First-principles data

Q: What does HSE06 give for Na₇O₃(OH) [Cmc2₁, no. 36]?
A: The computed band gap is 3.59 eV.

Q: What does HSE06 give for EuSb11As12Te35I [Cm]?
A: The computed band gap is 0.65 eV.

Task: estimate the HSE06 result for ordered Ba₃.₅Sr₀.₅Pb₃TiO₁₂ [R32, no. 155].
Answer: computed band gap 1.92 eV

Task: estimate the r2SCAN0 result for RbBa2Sr2Ca2H5S4 [Ccce].
Answer: computed band gap 4.21 eV

Q: What does HSE06 give for Cs₂RbYH₅F [I4mm, no. 107]?
A: The computed band gap is 3.76 eV.

Task: estimate the r2SCANh result for AgPbCu₁₅Zn₇Sn₈S₃₂ [P1, no. 1].
Answer: computed band gap 1.02 eV

Task: estimate the r2SCAN result for Mg₂Hf₃Zr₂O₁₂ [P1̄, no. 2].
Answer: computed band gap 4.78 eV

Q: What does DD-RSH-CAM with spin-orbit coupling give for half-Heusler TaIrGe?
A: The computed band gap is 1.39 eV.
In the lab, it shows a band gap of 1.64 eV (cubic half-Heusler (LiAlSi-type), ceramic, 300 K, UV-vis diffuse reflectance).

Task: estimate the r2SCAN+rVV10 result for Rb₁₃Ag₂P₅ [Cmcm, no. 63].
Answer: computed band gap 0.40 eV

Task: estimate the r2SCAN result for SrZr₅SbN₃ [I4̄m2, no. 119].
Answer: computed band gap 0.00 eV

Q: What does HSE06 give for K₂LaTh₅O₁₁N [Pm, no. 6]?
A: The computed band gap is 4.10 eV.

Task: estimate the HSE06 result for GaSb₂ [R3m, no. 160].
Answer: computed band gap 0.23 eV

Q: What does HSE06 give for Cu₂CdGe₅S₁₂ [I4̄, no. 82]?
A: The computed band gap is 2.57 eV.

Task: estimate the HSE06 result for brannerite CeTi₂O₆.
Answer: computed band gap 3.74 eV
As measured, it has a band gap of 2.7 eV.

Q: What does r2SCAN+rVV10 give for Li₂PaBr₆ [P3̄1m, no. 162]?
A: The computed band gap is 1.18 eV.

Task: estimate the r2SCAN+rVV10 result for α-GaGeTe.
Answer: computed band gap 0.51 eV

Q: What does HSE06 give for MnTi3O8 [P-4m2]?
A: The computed band gap is 1.70 eV.

Q: What does G0W0 with spin-orbit coupling give for ordered LiGa₀.₅Al₀.₅O₂ [P2/m, no. 10]?
A: The computed band gap is 8.08 eV.

Q: What does HSE06 give for α-quartz GeO₂ [P3₁21, no. 152]?
A: The computed band gap is 5.37 eV.
In experiments on it, the band gap is 6.6 eV (hexagonal, quartz type).

Q: What does r2SCAN give for MgBeC [P6₃/mmc, no. 194]?
A: The computed band gap is 0.74 eV.

Q: What does HSEsol give for NaBaZrSbO₆ [P4/nmm, no. 129]?
A: The computed band gap is 5.51 eV.

Q: What does r2SCAN give for Sc₄TiTaC₅ [Cm, no. 8]?
A: The computed band gap is 0.00 eV.

Q: What does r2SCAN give for SrPd₃O₄ [Pm3̄n, no. 223]?
A: The computed band gap is 0.00 eV.
When SrPd3O4 (Pm-3n) is measured, the band gap is 0.22 eV (cubic NaPt3O4-type, ceramic, transport measurements).

Task: estimate the HSE06 result for CaSnTe₂ [I4₁/amd, no. 141].
Answer: computed band gap 1.09 eV